First-principles data

We ran optPBE-vdW on Ga₅Al₃Sb₈ in Amm2 (remark: doubtful: it includes the strain energy of another functional's geometry) and found that its E_form is -0.18 eV/atom.

When Ni₆AlTe₂ in I4mm is calculated with HSE06 (remark: doubtful: the average over energy may be far from the value at the Fermi level itself, and can even change the other way), the density of states N(E) averaged over approximately EF ± 0.2 eV is 0.284 states/eV per atom.

We ran HLE17 on Cu2ZnGeS2Te2 in C2 (+2.4% biaxial strain in the (001) plane) and found that its computed band gap Eg is 0.54 eV.

When D022 NbAl₃ in I4/mmm (+1.5% shear strain between [100] and [001]) is calculated with WC, the density of states N(E) averaged over approximately EF ± 0.2 eV is 0.164 states/eV per atom and the average vF is 2.889 10⁵ m/s.

When HgCu8 in I4/mmm is calculated with GFN1-xTB (tight binding), the bulk elastic modulus is 44 GPa.

We ran MACE-MPA-0+D3(BJ) (machine-learned potential) on Cs₂Cu₂HfSe₄ in C2 and found that its bulk elastic modulus is 26 GPa.

We ran r²SCAN on SnS2 in Fd-3m (+1.2% shear strain between [001] and [110]) and found that its computed direct band gap is 1.575 eV. In the lab, unstrained SnS2 (CdI2 type, P-3m1) shows a smallest direct gap of 2.88 eV (single crystal, forbidden direct transitions, optical absorption).

We ran PBEsol on CrPt₄CoP in P4/mmm (remark: doubtful) and found that its volume per atom is 14.1 A^3/atom.

When MgPb₃Se₂Te₂ in R3m (-3% biaxial strain in the (10-10) plane) is calculated with AK13, the computed direct band gap is 1.573 eV.

We ran PBEsol on FeIn₂ in Fddd (remark: not the ground state) and found that its theoretical density is 8.713 g/cm3, its avg. NN distance rNN is 2.732 Å, its lattice parameter a is 5.304 Å, its cell length b is 8.877 Å, its unit cell dimension c is 9.245 Å and its mean distance d_avg of the 10 nearest atoms from the Fe site is 2.899 Å.

We ran LDA on ZrTeSe₂ in Pm and found that its density of states N(E) averaged over approximately EF ± 0.2 eV is 0.179 states/eV per atom.

We ran HSEsol+SOC on W2Ru5Co in Amm2 and found that its computed band gap Eg is 0.00 eV.

When MgCdCu3Sn in P63mc is calculated with PET-OMAD-S (machine-learned potential), the lowest optical-branch frequency at the BZ center (negative for an imaginary mode) is 59.69 cm⁻¹.

When Ag6AlIn3 in Cm is calculated with LDA (remark: doubtful), the density of states N(E) averaged over approximately EF ± 0.2 eV is 0.302 states/eV per atom.

When AuBiS in P1 is calculated with r2SCAN+D3(BJ)-ATM (remark: doubtful: the cell's symmetry or starting geometry may have kept it from a lower structure), the E_form is -0.03 eV/atom.

When CuAl2-type FeGe₂ is calculated with rVV10, the computed band gap Eg is 0.00 eV. As measured, it has a band gap of 0 eV (metallic, no gap).